{"formula": "Pt2Br5ClI2", "sg": "Cm, no. 8", "xc": "r²SCAN+D3(BJ)", "atomic volume [A^3/atom]": 27.7}
{"formula": "InGa5P5Sb", "sg": "P3m1", "case": "-1.2% biaxial strain in the (0001) plane", "xc": "SevenNet-0 (machine-learned potential)", "atomic volume [A^3/atom]": 22.6}
{"formula": "HfNiP", "sg": "P-6m2, no. 187", "case": "(0001) in-plane biaxial strain of -2.4%", "xc": "PET-OMAD-S (machine-learned potential)", "atomic volume [A^3/atom]": 13.8}
{"formula": "MgCdSi2SbP3", "sg": "P1, no. 1", "xc": "PET-OMat-S (machine-learned potential)", "atomic volume [A^3/atom]": 23.5}
{"formula": "MnFePtNi3", "sg": "P4mm, no. 99", "xc": "DFT (PBEsol)", "atomic volume [A^3/atom]": 11.8}
{"formula": "HfCl2I2", "sg": "P2/c, no. 13", "xc": "rVV10", "atomic volume [A^3/atom]": 34.2}
{"formula": "SrMgCdN2", "sg": "I4mm, no. 107", "xc": "DFT-LDA", "atomic volume [A^3/atom]": 16.5}
{"formula": "K2TaNbO6", "sg": "R3m, no. 160", "xc": "DFT-LDA", "atomic volume [A^3/atom]": 12.3}
{"formula": "MgZnTe2", "sg": "I-42d", "case": "+0.5% biaxial strain in the (110) plane", "xc": "DFT (PBEsol)", "atomic volume [A^3/atom]": 30.7}
{"formula": "SnO2", "sg": "P6322, no. 182", "xc": "r2SCAN meta-GGA", "atomic volume [A^3/atom]": 24.2, "experiment": "SnO2 (P42/mnm): volume = 11.92 Å³/atom (diffraction)"}
{"formula": "EuTi2Ir2", "sg": "I4/mmm", "xc": "HSE12s", "atomic volume [A^3/atom]": 19.8}
{"formula": "SrPt2Ag3", "sg": "P6/mmm", "xc": "HSE06 hybrid DFT", "atomic volume [A^3/atom]": 20.4}
{"formula": "NbPdGa", "sg": "I4mm", "xc": "AM05", "atomic volume [A^3/atom]": 15.2}
{"formula": "GaAlN2", "sg": "R-3m, no. 166", "xc": "SevenNet-l3i5 (machine-learned potential)", "atomic volume [A^3/atom]": 9.1}
{"formula": "Sn2PtS4Se2", "sg": "C2/m, no. 12", "case": "(100) in-plane biaxial strain of -1%", "xc": "r²SCAN+D3(BJ)", "atomic volume [A^3/atom]": 22.7}
{"formula": "BaMgRh2N2", "sg": "P4/mmm, no. 123", "xc": "SG4", "atomic volume [A^3/atom]": 17.6}
{"formula": "ZnSiN2", "sg": "R3m, no. 160", "case": "at 5 gigapascals", "xc": "DFT (PBEsol)", "atomic volume [A^3/atom]": 10.2}
{"formula": "RuO2", "sg": "P42/mnm", "xc": "r²SCAN+D3(BJ)-ATM", "atomic volume [A^3/atom]": 10.4, "experiment": "volume = 10.46 Å³/atom (diffraction)"}
{"formula": "Be3ZnSe4", "sg": "P-43m, no. 215", "xc": "GFN1-xTB (tight binding)", "atomic volume [A^3/atom]": 18.7}
{"formula": "LaAl2Si2", "sg": "P-3m1, no. 164", "case": "(0001) in-plane biaxial strain of +3%", "xc": "DFT (PBEsol)", "atomic volume [A^3/atom]": 22.0}
{"formula": "HRhSe2", "sg": "Pmn21, no. 31", "xc": "r²SCAN+D3(BJ)", "atomic volume [A^3/atom]": 18.1}
{"formula": "LuH2Cl", "sg": "R-3m, no. 166", "xc": "rVV10", "atomic volume [A^3/atom]": 13.6}
{"formula": "L12 TiCo3", "xc": "MS-PBEl", "remark": "doubtful", "atomic volume [A^3/atom]": 11.7, "experiment": "volume = 11.38 Å³/atom (diffraction)"}
{"formula": "Cd3ZnTe4", "sg": "I-42m, no. 121", "xc": "MACE-MPA-0 (machine-learned potential)", "atomic volume [A^3/atom]": 34.9}
{"formula": "Nb3Se2Te4", "sg": "P3m1, no. 156", "xc": "r²SCAN+rVV10", "atomic volume [A^3/atom]": 26.3}
{"formula": "BaCa", "sg": "P-3m1, no. 164", "xc": "HSE03+SOC", "atomic volume [A^3/atom]": 54.5}
{"formula": "stannite Cu2ZnGeS4", "case": "(001) in-plane biaxial strain of -1.5%", "xc": "CHGNet 0.3.0 (machine-learned potential)", "atomic volume [A^3/atom]": 18.9}
{"formula": "CaLaAuCu", "sg": "F-43m, no. 216", "xc": "PET-OMAD-S (machine-learned potential)", "atomic volume [A^3/atom]": 23.5}
{"formula": "Sr2MgAu", "sg": "Amm2, no. 38", "xc": "DFT (PBEsol)", "atomic volume [A^3/atom]": 32.3}
{"formula": "CaSbN", "sg": "P21/m, no. 11", "xc": "PET-OMAD-S (machine-learned potential)", "atomic volume [A^3/atom]": 20.1}
{"formula": "LaCuO3", "sg": "R-3c, no. 167", "case": "(10-10) in-plane biaxial strain of -0.5%", "xc": "DFT (PBEsol)", "atomic volume [A^3/atom]": 11.2, "experiment": "unstrained LaCuO3 (R-3c): volume = 11.54 Å³/atom (diffraction)"}
{"formula": "Ti2SSeTe2", "sg": "Pm", "xc": "r²SCAN+rVV10", "atomic volume [A^3/atom]": 24.2}